Calculated properties

| Compound | Space group | Functional | Remark | net spin moment [Bohr magnetons per atom] | measured |
|---|---|---|---|---|---|
| rhombohedral Sc$_{3}$N$_{2}$H$_{2}$ | R$\bar{3}$m | r²SCAN | - | 0.0 | - |
| Tc2Ga3Si | P4mm | r²SCAN | the magnetic order is undecided | 0.1 | - |
| orthorhombic thallic arsenate | Cmcm | r²SCAN+rVV10 | - | 0.0 | - |
| triclinic BiNb$_{5}$O$_{15}$ | P$\bar{1}$ | r²SCAN | - | 0.0 | - |
| triclinic AgTiTaO$_{5}$ | P$\bar{1}$ | HSE | - | 0.0 | - |
| monoclinic LaCo$_{2}$Si$_{2}$ | P2$_{1}$/c | r²SCAN | - | 0.0 | - |
| orthorhombic cerium monosilicide | Cmcm | r²SCAN | the magnetic order is undecided | 0.6 | CeSi (orthorhombic FeB-type, Pnma): saturation moment per atom = 0.875 μB (single crystal) |
| WTeSe | P63mc | r²SCAN+rVV10 | - | 0.0 | - |
| LiCr₄Mo(CO)₂₀(C₂HNF₂)₃(CN)F₂ | P1 | r²SCAN+rVV10 | the magnetic order is undecided | 0.1 | - |
| V3Fe3Si2 | R-3m | r²SCAN | - | 0.0 | - |
| triclinic BaZn$_{3}$(NH$_{2}$)$_{3}$F$_{5}$ | P1 | r²SCAN | - | 0.0 | - |
| tetragonal ZnGaAlGeP$_{4}$ | I$\bar{4}$ | r²SCAN+rVV10 | - | 0.0 | - |
| hexagonal KLaAu$_{2}$Sb$_{2}$ | P6$_{3}$/mmc | r²SCAN | - | 0.0 | - |
| r-boron nitride | - | r²SCAN+D4 | - | 0.0 | - |
| trigonal NaSiO(OH)$_{3}$ | P$\bar{3}$1c | r²SCAN+rVV10 | - | 0.0 | - |
| rhombohedral Ta$_{2}$WMo$_{2}$O$_{14}$ | R$\bar{3}$m | r²SCAN+rVV10 | - | 0.0 | - |
| Sr2ZnGe | P21/m | r²SCAN | - | 0.0 | - |
| tetragonal Fe$_{9}$B$_{2}$As$_{4}$ | I$\bar{4}$2m | r²SCAN | - | 1.1 | - |
| r-boron monosulfide | - | vdW-DF-cx | - | 0.0 | - |
| AlSi2S | P-3m1 | HSE | - | 0.0 | - |
| monoclinic ordered Rb$_{0.5}$KNa$_{0.5}$Mg$_{3}$SnO$_{6}$ | C2/m | r²SCAN | - | 0.0 | - |
| pyrochlore Y$_{2}$Pt$_{2}$O$_{7}$ | - | r²SCAN | - | 0.0 | - |
| tetragonal Mo$_{9}$S$_{2}$ | I4/mmm | r²SCAN+rVV10 | - | 0.0 | - |
| trigonal Ag$_{3}$O | P$\bar{3}$1m | r²SCAN | - | 0.0 | - |